Calculated properties

Zn<sub>3</sub>S<sub>2</sub>Te [I-4m2], -1.5% [001] uniaxial strain
functional: PET-OMat-S (machine-learned potential)
volume: 23 Å³/atom

MgAg2SnSSe3 [Cm]
functional: optB88-vdW
volume: 27 Å³/atom

YPd2Sn [Fm-3m]
functional: r2SCAN+rVV10
volume: 19 Å³/atom
measured: volume = 18.81 Å³/atom (diffraction)

tetragonal SrC2 [I4/mmm], +1.2% biaxial strain in the (110) plane
functional: DFT (r2SCAN)
volume: 20 Å³/atom
measured: unstrained SrC2 (I4/mmm): volume = 19.09 Å³/atom (diffraction)

CaZrSb [P4/nmm]
functional: PET-OMat-S (machine-learned potential)
volume: 27 Å³/atom

Lu<sub>2</sub>TeSeH<sub>2</sub> [P-6m2], 2/2 SL
functional: DFT (LDA)
volume: 16 Å³/atom

WNi<sub>6</sub>Zn [P4/mmm], +1% biaxial strain parallel to (001)
functional: DFT (r2SCAN)
volume: 11 Å³/atom

ordered In<sub>0.5</sub>Ga<sub>0.5</sub>As<sub>0.75</sub>Sb<sub>0.25</sub> [P3m1], at 1.5 GPa
functional: GAM
volume: 29 Å³/atom